First-principles data

NaNbMoO6 [P2_1] / DD-r2SCANH with spin-orbit coupling / calculated energy gap: 4.1 eV
Li3MnCuAs2 [Pnma] / r2SCAN / theoretical density: 4.19 g/cm³ / cohesive energy: 3.12 eV per atom
Pb2BiCl [R-3m] / r2SCAN+rVV10 / total magnetic moment per atom: 0.0 μB per atom
Be2GaN [P63/mmc] / the learned potential PET-MAD, at its own relaxed structure and not DFT's / volume V after geometry optimisation with a machine-learned force field: 9.60 Å^3/atom / E_f (MLIP energies, MLIP-relaxed geometries): -0.465 eV per atom / formation energy with respect to competing phases, with relaxations and energies from the same ML interatomic potential: 295 meV atom⁻¹
CuTeI [P2_1/c] / HSE06 / calculated min. direct gap: 0.88 eV; vs experiment: CuTeI (I41/amd): optical gap = 1.4 eV (single crystal, 298 K, spectral reflectance)
MgHgSe2 [P-4m2] / DD-RSH-CAM with spin-orbit coupling / calculated energy gap: 1.9 eV
Ga4P4Se3S13 [P1] / r2SCAN+rVV10, averaged at 300 K / ⟨mh*⟩: 1.54 m0
Au3TlBi2 [P-6m2] / r2SCAN with spin-orbit coupling / r2SCAN mean spin splitting at EF: 112 meV
monoclinic Li2ZrO3 [C2/c] / r2SCAN+rVV10, averaged at 300 K / ⟨mh*⟩: 2.30 m0
Ta3W2NiSi3 [Amm2] / r2SCAN / volume per atom: 15 Å^3/atom
Cu2CdSiSe4 [Pmn2_1] / r2SCAN / theoretical density: 5.40 g/cm³ / formation energy with respect to competing phases: -3 meV atom⁻¹ / cohesive energy: 3.43 eV per atom
Li2SbAsTe4 [R-3m] / r2SCAN+rVV10 / theoretical density: 5.62 g/cm³ / formation energy with respect to competing phases: 45 meV atom⁻¹ / cohesive energy: 2.83 eV per atom
KCdF3 [P4/mbm], gap: HSE06, wavelength: 589, thickness: 500 / an independent-particle absorption spectrum (r2SCAN, shifted to HSE06's gap) / calculated absorption onset relative to the band gap: 1.50 eV / polarization anisotropy of the absorption onset: 0.12 eV / α(589 nm): 0.00 per μm / photovoltaic efficiency limit for an absorber thickness of 500 nm: 0.0 % / n(589 nm): 1.49 / birefringence value (Δn) at λ = 589 nm: 0.004; vs experiment: KCdF3 (Pnma): refractive index = 1.46 (at 589 nm)
PbIn2O4 [Fd-3m] / r2SCAN / volume per atom: 15 Å^3/atom
KSbCl4 [Ama2] / r2SCAN+rVV10 / total magnetic moment per atom: 0.0 μB per atom
MgGa2 [Cmcm] / r2SCAN / volume per atom: 18 Å^3/atom; vs experiment: MgGa2 (P63/mmc): volume = 19.01 Å³/atom (diffraction)
KNO [P-1] / HSE06, on the structure from r2SCAN, of the electrons alone, at long wavelengths / refractive index from the HSE06 hybrid functional: 1.565 / birefringence Δn calculated with HSE06: 0.286
RbBa2I4Cl [I4/mcm] / r2SCAN+rVV10 / total magnetic moment per atom: 0.0 μB per atom
ZnHfF6 [P4_2/m] / r2SCAN / clamped-ion dielectric permittivity ε(∞): 2.62 / minimum optical phonon frequency at q = 0: 72 cm⁻¹ / wavenumber of the highest vibrational mode at the Brillouin zone center with TO–LO splitting: 626 cm⁻¹
Li2BeSe2 [P-4m2] / r2SCAN+rVV10 / static dielectric constant ε0: 13
CaNbVO6 [Cm] / r2SCAN+rVV10 / total magnetic moment per atom: 0.0 μB per atom
CaAgI [P-3m1] / r2SCAN+rVV10 / theoretical density: 4.70 g/cm³ / formation energy with respect to competing phases: 98 meV atom⁻¹ / cohesive energy: 3.23 eV per atom / DOS at EF: 0.19 per eV per atom
K5CuSb2 [P63/mmc] / r2SCAN+rVV10 / volume per atom: 38 Å^3/atom
Th3Ru2Al4 [P-6] / r2SCAN / α_sol (flat surface): 39 % / LSPR quality factor −ε′/ε″ (λ = 800 nm): 0.00 / optical reflectance for 800 nm light: 60 % / visible light transmittance of a film 10 nm thick: 18 %